According to PET-OMat-S (machine-learned potential), NaMgAs (#129) has a C44 of 15.23 GPa, a νH of 0.253, an aggregate compressional wave velocity VP of 4.484 km/s, a polycrystalline shear wave velocity of 2.579 km/s and a θD from the mean sound velocity of 298.1 K.
According to DFT (PBEsol), SrSeO4 (#216) (on the lattice of BaSeO4) has an average distance from each atom to its closest neighbor of 1.902 Å and a mean Sr-site bond distance (CN = 12) of 3.133 Å.
According to DFT (PBEsol), MgCdHgS3 (#156) has an E_form of -0.7 eV/atom.
According to r2SCAN+rVV10, ZrI4 (C2/c) has a calculated minimum direct band gap of 1.997 eV.
At the DFT-LDA level, hexagonal Ta5Si3 (#193) (remark: doubtful: the average over energy may be far from the value at the Fermi level itself, and can even change the other way) shows a D(E) averaged from about 0.4 eV below to about 0.4 eV above EF of 0.640 states/eV per atom.
At the PW91 level, WMo2 (#69) (+1.5% biaxial strain in the (001) plane, other dimensions held) shows a D(E) averaged from about 0.2 eV below to about 0.2 eV above EF of 0.570 states/eV per atom and a Fermi-surface average of vF of 7.274 10⁵ m/s.
According to r2SCAN meta-GGA, K2ZrMoO6 (#123) has a unit cell dimension a of 4.040 Å, a c of 8.145 Å, a D_calc of 4.514 g/cm³ and an average distance from each atom to its closest neighbor of 2.136 Å.
According to DFT (PBE), TlTi5Se8 (#12) (at 2 GPa) has a D(E) averaged from about 0.4 eV below to about 0.4 eV above EF of 0.687 states/eV per atom.
At the DFT (PBE) level, CsRbLi4Cl6 (#12) shows a volume per atom of 24 A^3/atom.
According to PET-OMat-S (machine-learned potential), MoZrV2Si4 (Pmm2) has an E_form of -0.3 eV/atom.
At the SCAN level, HfMoN2 (#156) (remark: doubtful: it includes the strain energy of another functional's geometry) shows an E_form of -1.0 eV/atom.
According to DFT (PBEsol), anti-CdI2-type Ti2O (P-3m1) (at 6 GPa) has a bulk resistivity × MFP, basal plane of 22.11 10⁻¹⁶ Ω m² and a ρλ along the c-axis of 10.43 10⁻¹⁶ Ω m².
At the DFT (PBEsol) level, In3AlAs4 (#8) (-1% biaxial strain in the (001) plane) shows a unit cell dimension a of 13.86 Å, a b lattice parameter of 4.186 Å, a c of 7.369 Å, a D_calc of 5.285 g/cm³, an average distance from each atom to its closest neighbor of 2.533 Å and a minimum distance from In to its nearest neighbors of 2.597 Å.
At the LAK level, Hf5C2N3 (C2/m) (remark: doubtful: it includes the strain energy of another functional's geometry) shows an E_form of -1.6 eV/atom.
According to GLLB-SC, CdHgSnSe4 (I-4) has an electron effective mass of 0.09 m_e.
At the r2SCAN meta-GGA level, MnNi3 (#187) shows a D(E) averaged from about 0.2 eV below to about 0.2 eV above EF of 0.903 states/eV per atom, a Fermi-surface average of vF of 3.203 10⁵ m/s, a DOS spin polarization near EF of -65.56 % and a maximum site-projected spin moment of 3.541 Bohr magnetons. Experimentally, MnNi3 (alloy, Pm-3m) has an ordered moment of 3.2 μB (for Mn, Neutron diffraction).